Simulation summary

hafnium titanium vanadium oxide (HfTiV2O8) [Immm, #71] / r2SCAN / DOS near EF (about ±0.4 eV) 0.252 states/eV per atom / spin polarisation in the vicinity of the Fermi level 99.05 % / maximum local spin moment 1.020 μ_B
tantalum germanide (Ta5Ge3) [Fmmm, #69] / PBE / a-axis length 9.427 angstrom / cell parameter along the b axis 9.433 angstrom / lattice parameter c 12.10 angstrom
wurtzite indium nitride [P63mc, #186], C_N defect, 25% C / PBE / a-axis length 3.577 angstrom / lattice parameter c 5.920 angstrom / doped-site bond distance d_avg, averaged over the 4 nearest neighbours 2.233 angstrom / relative change in volume per atom 1.891 %
indium gallium aluminum arsenide (InGa2Al2As5) [Imm2, #44] / PET-OMAD-S (machine-learned potential) / formation energy -0.33 eV/atom
gallium aluminum arsenide (Ga3AlAs4) [Cm, #8], (0 1 0) face, 10.2 Å film / PBEsol (remark: doubtful: it includes the strain energy of another functional's geometry) / surface formation energy 0.62 J/m2
tantalum manganese silicide (TaMnSi) [P31m, #157], Ge_Si defect (next to 6 Mn and 3 Ta), 1 in 9 / revPBE / DOS near EF (about ±0.4 eV) 0.678 states/eV per atom / spin polarisation in the vicinity of the Fermi level 16.08 % / net μ_spin per cell 5.742 μ_B / maximum local spin moment 0.798 μ_B
C [Fmmm], neutral H interstitial, 48-atom cell, from the pure elements / rVV10 (remark: doubtful) / formation energy E_f 2.23 eV
CuAu-ordered Ga2PAs [P-4m2], N substituting for P, 12.5% N / PBE0@PBE / calculated largest energy gap near the Fermi level 1.897 eV / calculated energy of the lowest unoccupied state relative to the highest occupied state 1.897 eV [experiment: undoped Ga2PAs (alloy, F-43m): band gap 2.0 eV (300 K)]
Ca3TiCBi2 [P-6m2, #187], S_Bi defect, 1 in 8 / MACE-MPA-0 (machine-learned potential) / ΔE_sub -1.41 eV
Cd4Se3S [Pm-3m, #221] / r2SCAN / DOS near EF (about ±0.4 eV) 0.067 states/eV per atom
Hf-Au-Al compound Hf2AuAl3 [R-3m, #166], neutral V_Al defect, 24-atom cell / LDA / average outward movement of the atoms coordinating the defect site -0.112 angstrom / max. displacement of host atoms 0.140 angstrom
tungsten molybdenum nitride (WMo3N2) [Imm2, #44], (1 0 0) face, 8.4 Å film / PBEsol (remark: doubtful) / DOS near EF (about ±0.2 eV) 0.614 states/eV per atom
SnGe2Te3 [Cm], (010) surface, 6.5 Å film / r2SCAN (remark: doubtful: it includes the strain energy of another functional's geometry) / surface formation energy 0.34 J/m2
Pt6Si3Ge [C2/m, #12] / MACE-MPA-0 (machine-learned potential) / V/N 15.6 Å³ per atom
WC-type niobium nitride(11-20) surface [P-6m2, #187], 8.9 Å film / PBE / E_vac − EF 4.09 eV [experiment: NbN (phase not stated): work function 3.92 eV]
rhombohedral nickel subsulfide(0001) surface, 9.3 Å film / PBE / DOS near EF (about ±0.2 eV) 0.869 states/eV per atom
Sn2Pt2S3Se5, isolated sheet / PET-OMat-S (machine-learned potential) / formation energy -0.39 eV/atom
half-Heusler ZrPdSn(1 1 0) surface, 4.5 Å film / PBE / electron affinity 3.84 eV
silver copper sulfide (AgCuS) [Cmcm, #63], (1 0 0) face, 3.9 Å film / PBEsol / surface formation energy 0.35 J/m2
WMo3S4Te4 [Pm, #6] / optB88-vdW / formation energy -0.47 eV/atom
Al3PAsSb [P3m1, #156], neutral V_Al defect (next to 1 As and 3 Sb), 24-atom cell, from the pure elements / PBE (remark: doubtful) / formation energy E_f 1.93 eV
tetragonal germanium dioxide(1 0 0) surface, 11.1 Å film / rSCAN / electron affinity 6.22 eV
PdTe2, (10-10) film, about 10 Å thick / r2SCAN (remark: doubtful) / DOS near EF (about ±0.2 eV) 0.256 states/eV per atom
Ga2Al2As3Sb(11-20) surface [R3m, #160], 10.4 Å film / HSE06 / electron affinity 4.05 eV